With r²SCAN+rVV10, we obtain for Na2 Se8 U3 (C2/m) a μ_0M of 0.058 T.

With r2SCAN meta-GGA, we obtain for Hf6 Pd1 Se2 (P-62m) a Hf 5d orbital occupancy per atom of 3.1, an occupied Hf 5d band center relative to the Fermi level of -2.30 eV, a Pd 4d orbital occupancy per atom of 9.0, an occupied Pd 4d band center relative to the Fermi level of -4.76 eV, a Se 4p orbital occupancy per atom of 4.3 and an occupied Se 4p band center relative to the Fermi level of -6.03 eV.

With r2SCAN meta-GGA, we obtain for Bi2 Cu1 Sc1 (P4/nmm) a lightness (L*) of 82, a color coordinate a* of 1, a colour coordinate b* of 0.00 and a CIELAB chroma C* of 1.

With r²SCAN+rVV10, we obtain for H4 Mg3 O5 (P-3m1) a ΔE_hull of 17 meV per atom, an atomization energy per atom of 4.50 eV per atom and a ρ of 2.66 g/cm^3.

With r2SCAN meta-GGA, we obtain for Al1 Ta1 Zn1 (Amm2) an absorption cross section per unit volume of a small sphere in water from 400 to 700 nm of 12 μm²/μm³ and an absorption cross section per unit volume of a small sphere in water from 700 to 1350 nm of 4.2 μm²/μm³.

With r2SCAN meta-GGA, we obtain for Ho2 O6 U1 (Immm) a conduction-band effective mass along a of 1.3 mₑ and a b-axis electron effective mass of 23 mₑ.

With r2SCAN meta-GGA, we obtain for L21 YbPd2Sn an atomic volume of 18.9 Å3/atom. Experiment gives it a volume of 17.60 Å³/atom (diffraction).

With r2SCAN meta-GGA, we obtain for Ca3La2Ag9 (C222) an electric field gradient V_zz at La of -0.59 ×10²¹ V/m², an asymmetry parameter of the electric field gradient at La of 0.46, a La quadrupolar coupling constant C_Q (absolute value) of 2.96 MHz and a highest zero-field quadrupole resonance frequency of the La nuclei of 0.621 MHz.